r2SCAN meta-GGA gives TaCo4Al3 (I4/mmm) a lattice parameter a of 4.105 Å and a lattice parameter c of 11.58 Å.
DFT (PBEsol) gives Cr2AgSe4 (I41/amd) a lattice parameter a of 7.434 Å and a lattice parameter c of 10.50 Å.
r2SCAN meta-GGA gives scandium at the titanium position (ScTi) in TiMo₃ (Fm3̄m, cubic) (1 in 8) a lattice parameter a of 6.305 Å, a mean distance between the dopant and its 8 nearest neighbours of 2.767 Å and a change in average atomic volume of 0.677 %.
When PrCoGe (P4/nmm) is measured, a = 4.149, c = 6.856 Å (diffraction). DFT (PBEsol) predicts that PrCoGe (P4/nmm, tetragonal) has a lattice parameter a of 4.040 Å and a lattice parameter c of 6.718 Å.
r2SCAN meta-GGA predicts that silver at the calcium position (AgCa) in CaPbHf₂O₆ (Imm2, orthorhombic) (1 in 4) has a lattice parameter a of 5.776 Å, a length of lattice vector b of 8.047 Å, a lattice parameter c of 5.743 Å, a mean distance between the dopant and its 5 nearest neighbours of 2.577 Å and a change in average atomic volume of -0.307 %.
HSE06 hybrid DFT gives As substituting for P in SrTiP2O8 (C2/c) (1 in 8) a lattice parameter a of 16.69 Å, a length of lattice vector b of 5.202 Å, a lattice parameter c of 8.224 Å, a mean distance between the dopant and its 4 nearest neighbours of 1.672 Å and a change in average atomic volume of 1.020 %.
r2SCAN meta-GGA gives HfNbN₂ (P6̄m2, hexagonal) a lattice parameter a of 3.054 Å and a lattice parameter c of 16.52 Å.
r2SCAN+D3(BJ) predicts that P substituting for S in Mo2SSe2Te (P-6m2) (25% P) has a lattice parameter a of 3.335 Å, a lattice parameter c of 26.05 Å, a mean distance between the dopant and its 3 nearest neighbours of 2.405 Å and a change in average atomic volume of -0.019 %.